[PET-OMat-S (machine-learned potential)] NaCrSe2 (R-3m, #166) (remark: without LO-TO splitting): highest optical phonon frequency at Γ = 255 cm⁻¹
[PET-OMat-S (machine-learned potential)] Hf4ZnSn (C2/m, #12), -1.5% biaxial strain in the (001) plane: strain energy per atom = 5.178 meV atom⁻¹, average in-plane normal stress (+ tensile, − compressive) = -2.459 GPa
[WC] rutile WO2 (P42/mnm) (remark: doubtful: it includes the strain energy of another functional's geometry): formation energy per atom = -2.09 eV per atom [expt.: WO2 (P21/c): formation enthalpy -589.6 kJ/mol (298 K, Kubaschewski thermochemical tables)]
[PET-OMat-S (machine-learned potential)] Ga3As2Sb (P3m1, #156): bulk modulus B_0 = 52 GPa
[DFT (PBEsol)] GaAl (Pm-3m, #221): density of electronic states g(E) within roughly 0.2 eV on either side of the Fermi level = 0.402 states/eV per atom, Fermi-surface average of v_F = 16.16 10⁵ m/s, ΔE relative to Cmmm = 62.29 meV atom⁻¹
[HSE06@PBE] TeSe11 (C2, #5): computed smallest valence-to-conduction band gap at the same k-point = 0.893 eV
[DFT (PBEsol)] Li4Fe3CoO8 (R-3m, #166): formation energy per atom = -1.56 eV per atom
[rev-vdW-DF2] Ru, +0.75% biaxial strain in the (0001) plane: frequency of the lowest Γ-point optical mode (negative values denote imaginary frequencies) = 193.0 cm⁻¹
[PW91] MgHgZn2 (Fm-3m, #225): computed E_g = 0.00 eV
[r2SCAN+rVV10] Mg2ZrSiO6 (R3, #146) (remark: doubtful): directional harmonic mean hole mass ⟨1/m_h*⟩⁻¹ = 1.819 m0
[HSE06@PBE] Sb2S3, free-standing 2D crystal: computed smallest valence-to-conduction band gap at the same k-point = 1.458 eV
[DFT-LDA] ScAlN2 (P4/mmm, #123), +4.5% shear strain between [100] and [001]: directional harmonic mean hole mass ⟨1/m_h*⟩⁻¹ = 0.309 m0
[DFT (PBEsol)] RuNiSi2 (P21), -2.4% biaxial strain in the (001) plane: longest center-to-vertex distance in the Ni coordination polyhedron = 2.841 Å, ε_zz (z normal to the (001) plane) = 2.457 %
[r2SCAN meta-GGA] ScInBi2O6 (R3, #146): conduction-band effective mass = 0.72 m0
[EAM (force field)] CoCu (Pm-3m): atomic volume = 11.7 Å^3/atom
[MACE-MPA-0 (machine-learned potential)] GeSi2N4 (Cc, #9), -1% uniaxial strain along [001]: strain energy per atom = 1.406 meV atom⁻¹, σ (uniaxial, tension positive) = -4.367 GPa
[DFT (PBEsol)] ZrSi (F-43m, #216), at 12 GPa: unit-cell edge length a = 5.723 Å, density = 4.227 g/cm³, mean nearest-neighbour (NN) spacing = 2.478 Å [expt.: ZrSi (FeB type, Pnma) at ambient pressure: density 5.66 g/cm³]
[DFT (PBEsol)] RuGe (Pm-3m, #221), +2.4% uniaxial strain along [001] (remark: without LO-TO splitting): highest optical phonon frequency at Γ = 164 cm⁻¹
[GFN1-xTB (tight binding)] In5P4Sb (I-4m2, #119), +1% uniaxial strain along [100]: strain energy per atom = 0.498 meV atom⁻¹, σ (uniaxial, tension positive) = 0.591 GPa
[LDA (VWN)] Nb2CGe MAX phase (P63/mmc, #194): density of electronic states g(E) within roughly 0.2 eV on either side of the Fermi level = 0.366 states/eV per atom
[DFT (PBEsol)] BaSrZr2O6 (P4/mmm, #123), +6.75% shear strain between [100] and [001]: conduction-band effective mass = 0.49 m0
[MACE-MPA-0 (machine-learned potential)] NaCoCl3 (Cmcm, #63): bulk modulus B_0 = 37 GPa
[LDA (VWN)] Cd2SSe (R-3m, #166): density of electronic states g(E) within roughly 0.2 eV on either side of the Fermi level = 0.158 states/eV per atom, Fermi-surface average of v_F = 3.620 10⁵ m/s
[PBE+D3(BJ)] ZrPtS4 (P2/m, #10), +1% uniaxial strain along [010]: computed smallest valence-to-conduction band gap at the same k-point = 0.845 eV
[WC] MnFe (Pm-3m, #221), +3% uniaxial strain along [111]: density of electronic states g(E) within roughly 0.2 eV on either side of the Fermi level = 1.154 states/eV per atom, Fermi-surface average of v_F = 3.024 10⁵ m/s, degree of spin polarisation around E_F = 52.59 %, highest spin moment of any atom = 1.647 μ_B
[PET-MAD-S 1.6 (machine-learned potential)] Sr2TiSnO6 (Fm-3m, #225), -1% biaxial strain in the (001) plane: atomic volume = 12.5 Å^3/atom
[PET-OMAD-S+D3(BJ) (machine-learned potential)] NaSbF6 (Fm-3m, #225), +0.8% uniaxial strain along [110]: atomic volume = 18.3 Å^3/atom [expt.: unstrained NaSbF6 (Fm-3m): volume 17.13 Å³/atom (diffraction)]
[EAM (force field)] AuCu2 (P-3m1, #164), -3% uniaxial strain along [0001], other dimensions held (remark: without LO-TO splitting): highest optical phonon frequency at Γ = 289 cm⁻¹
[DFT (PBE)] Ag: atomic volume = 17.8 Å^3/atom [expt.: volume 17.06 Å³/atom (diffraction)]
[GW (G0W0@PBE)] half-Heusler HfNiSi, -2.25% biaxial strain in the (001) plane: computed E_g = 1.20 eV
[MACE-MPA-0 (machine-learned potential)] SrAgAs (P63/mmc, #194): G_H = 29.93 GPa, E_Hill = 74.44 GPa, single-crystal elastic constant C11 = 112.7 GPa, single-crystal elastic constant C12 = 41.10 GPa, single-crystal elastic constant C13 = 25.47 GPa, single-crystal elastic constant C33 = 56.93 GPa
[DFT (PBEsol)] Sn2SeTe (Cm, #8), -0.75% uniaxial strain along [001]: strain energy per atom = 0.316 meV atom⁻¹, σ (uniaxial, tension positive) = -0.414 GPa